Q: What does DFT (PBEsol) give for AlTi3N4 (space group No. 166)?
A: The average volume per atom is 9.1 A^3/atom.

Task: estimate the DFT-LDA result for w-BN (space group P63mc).
Answer: average volume per atom 5.8 A^3/atom
Experiment gives BN (F-43m) a volume of 5.91 Å³/atom (diffraction).

Q: What does DFT (PBE) give for VTaO5 (space group No. 11) (-2% (100) biaxial strain)?
A: The average volume per atom is 13.0 A^3/atom.
Experiment gives unstrained VTaO5 (Pnma) a volume of 16.19 Å³/atom (diffraction).

Task: estimate the MACE-MPA-0 (machine-learned potential) result for Cd2BaPSb (space group No. 156).
Answer: average volume per atom 29.7 A^3/atom

Task: estimate the MACE-MPA-0 (machine-learned potential) result for PtCrK4F12 (space group No. 166) (+1.5% (0001) biaxial strain).
Answer: average volume per atom 18.0 A^3/atom

Q: What does DFT (PBE) give for Sn7Si9 (space group No. 156)?
A: The average volume per atom is 26.3 A^3/atom.

Q: What does MACE-MPA-0 (machine-learned potential) give for SnCdSeTe (space group No. 160)?
A: The average volume per atom is 28.4 A^3/atom.

Q: What does DFT (PBE) give for AgCsF3 perovskite (+1.5% (001) biaxial strain)?
A: The average volume per atom is 19.4 A^3/atom.
When unstrained AgCsF3 (I4/mcm) is measured, the volume is 17.94 Å³/atom (diffraction).

Task: estimate the PET-OMat-S (machine-learned potential) result for GaBAsSb (space group R3m).
Answer: average volume per atom 20.5 A^3/atom

Task: estimate the SevenNet-l3i5 (machine-learned potential) result for CaCdMg2Se4 (space group No. 8) (+1% (001) biaxial strain).
Answer: average volume per atom 30.0 A^3/atom

Task: estimate the LAK result for Cu2AgMoTi (space group No. 107).
Answer: average volume per atom 15.3 A^3/atom

Q: What does MACE-MPA-0+D3(BJ) (machine-learned potential) give for Al4TeSe2S (space group No. 156)?
A: The average volume per atom is 25.0 A^3/atom.

Q: What does DFT (PBE) give for FeMnNi (space group Fmm2)?
A: The average volume per atom is 11.0 A^3/atom.

Task: estimate the PET-OMat-S (machine-learned potential) result for Na9Si4 (space group No. 63).
Answer: average volume per atom 24.3 A^3/atom

Task: estimate the MACE-MPA-0 (machine-learned potential) result for K2ClBr (space group R-3m) (+1% biaxial strain in the (0001) plane).
Answer: average volume per atom 35.5 A^3/atom

Q: What does AM05 give for NaCl-type ZnTe?
A: The average volume per atom is 22.6 A^3/atom.
Measurements on ZnTe (F-43m) find a volume of 28.22 Å³/atom (diffraction).